Mg$_{2}$CdZnSe$_{4}$ [Pmm2] | r2SCAN+D3(BJ)-ATM | static dielectric constant κ: 8
C$_{2}$Cl$_{4}$S$_{2}$ [P2$_{1}$/c] | GW (G0W0 from HSE06) | calculated VBM–CBM gap: 5.9 eV
Au$_{3}$Ag$_{3}$Al$_{2}$ [P$\bar{6}$2m] | BEEF-vdW | average DOS within approximately ±0.2 eV of the Fermi level: 0.234 states/eV per atom
güggenite (MgCu$_{2}$O$_{3}$) | DFT-r2SCAN | volume: 10 Å^3/atom [measured: volume = 9.94 Å³/atom (diffraction)]
Sr2OPo [P4/nmm] | DFT-PBEsol | elastic constant C$_{13}$: 14.26 GPa | elastic constant C$_{33}$: 83.59 GPa | elastic constant C$_{44}$: 14.50 GPa | ν$_{H}$: 0.296 | polycrystalline longitudinal sound velocity: 3.450 km/s | aggregate shear-wave velocity V$_{S}$: 1.859 km/s
CaMg$_{7}$O$_{8}$ [P3m1] | r2SCAN+D3(BJ) | lowest zone-centre optic mode frequency (negative when imaginary): 125.3 cm-1 | average high-frequency dielectric constant: 2.892 | n$_{avg}$ (long-wavelength limit, mean over directions): 1.701 | optical birefringence (extraordinary minus ordinary): 0.020
2H beta-GaSe, at 2 GPa | r2SCAN+D3(BJ) | volume: 23 Å^3/atom [measured: GaSe (P63/mmc) at ambient pressure: volume = 24.24 Å³/atom (diffraction)]
Y2RuAl [P4/mmm] | revTPSS | average DOS within approximately ±0.2 eV of the Fermi level: 0.528 states/eV per atom | average Fermi velocity: 4.797 10⁵ m/s
Na$_{2}$MnSnSe$_{4}$ [I$\bar{4}$] | DFT-PBEsol | hole eff. mass (directional harmonic avg.): 7.311 m₀ | largest on-site spin moment: 4.113 μ_B
Pd3FeZn2 [P4/mmm], on the lattice of Pd3FeCu2 | DFT-HSE06 (remark: doubtful: the run may have ended in a false, metastable or unconverged electronic or spin state) | lowest zone-centre optic mode frequency (negative when imaginary): 84.81 cm-1
Pt$_{6}$AuAs [Fm$\bar{3}$m] | PET-OMat-S (machine-learned potential) | polycrystalline longitudinal sound velocity: 3.499 km/s | aggregate shear-wave velocity V$_{S}$: 0.980 km/s | Debye temperature (elastic): 132.1 K
AgCuGa$_{2}$O$_{4}$ [P$\bar{6}$m2] | DD-PBE0 | calculated VBM–CBM gap: 1.8 eV